First-principles data

HfWC2 [Fd-3m]
functional: PET-OMAD-S (machine-learned potential)
cell volume per atom: 11.1 Å³/atom

HgZn4S3Se2 [R3m]
functional: PBEsol
cell volume per atom: 21.6 Å³/atom

ZnSnS2 [P4mm]
functional: LDA
cell volume per atom: 20.9 Å³/atom

TaV2MoCN3 [P3m1]
functional: PBE
cell volume per atom: 9.7 Å³/atom

In2YAlN4 [C2]
functional: LDA
cell volume per atom: 14.3 Å³/atom

K2WOF4 [Cmcm]
functional: PBEsol
cell volume per atom: 16.8 Å³/atom

rutile IrO2, under biaxial strain of -2% in the (110) plane
functional: PET-MAD-S 1.6 (machine-learned potential)
cell volume per atom: 10.3 Å³/atom
measured: unstrained IrO2 (P42/mnm): volume 10.68 Å³/atom (diffraction)

Hg5Se2Te3 [Cm]
functional: Stillinger-Weber (force field)
cell volume per atom: 31.4 Å³/atom

BO2N [Pmm2]
functional: AM05
cell volume per atom: 9.6 Å³/atom

B3P2Sb [Imm2]
functional: MACE-MPA-0 (machine-learned potential)
cell volume per atom: 13.8 Å³/atom

YLuAl2O6 [P-3m1], at 10 GPa
functional: PBE
cell volume per atom: 11.2 Å³/atom

NaLiS [P63/mmc]
functional: PBEsol
cell volume per atom: 17.5 Å³/atom

Cd2Hg2S2TeSe [Pm]
functional: MACE-MPA-0+D3(BJ) (machine-learned potential)
cell volume per atom: 28.9 Å³/atom

Sr2HfTiO6 [P4/m], under biaxial strain of -1.5% in the (001) plane
functional: MACE-MPA-0 (machine-learned potential)
cell volume per atom: 12.8 Å³/atom

Sb2RuFeO6 [C2/m], at p = 10 GPa
functional: PET-OMat-S (machine-learned potential)
cell volume per atom: 11.8 Å³/atom

LiTiPt2 [Fm-3m]
functional: PET-OMAD-S (machine-learned potential)
cell volume per atom: 14.0 Å³/atom

Ba2Sb [I4/mmm]
functional: PET-OMAD-S (machine-learned potential)
cell volume per atom: 41.2 Å³/atom

ScInN2 [P4/mmm], +3% strain applied along the [001] axis
functional: PBE+D3(BJ)-ATM
cell volume per atom: 12.2 Å³/atom

Ti2SeS [Imm2], under biaxial strain of -1.5% in the (100) plane
functional: GFN1-xTB (tight binding)
cell volume per atom: 16.5 Å³/atom

Ta3NbC4 [Cmmm], under biaxial strain of +1% in the (001) plane
functional: MACE-MPA-0 (machine-learned potential)
cell volume per atom: 11.4 Å³/atom

TiMo3N4 [P2/m]
functional: PBEsol
cell volume per atom: 9.7 Å³/atom

2H-SiC, initialized in the wurtzite phase
functional: non-SCC DFTB (tight binding)
cell volume per atom: 10.6 Å³/atom
measured: volume 10.34 Å³/atom (diffraction)

chalcopyrite AgAlS2
functional: PET-MAD-S 1.6 (machine-learned potential)
cell volume per atom: 21.3 Å³/atom
measured: volume 20.80 Å³/atom (diffraction)

coesite (SiO2) [C2/c]
functional: PET-OMat-S (machine-learned potential)
cell volume per atom: 11.9 Å³/atom
measured: volume 11.38 Å³/atom (diffraction)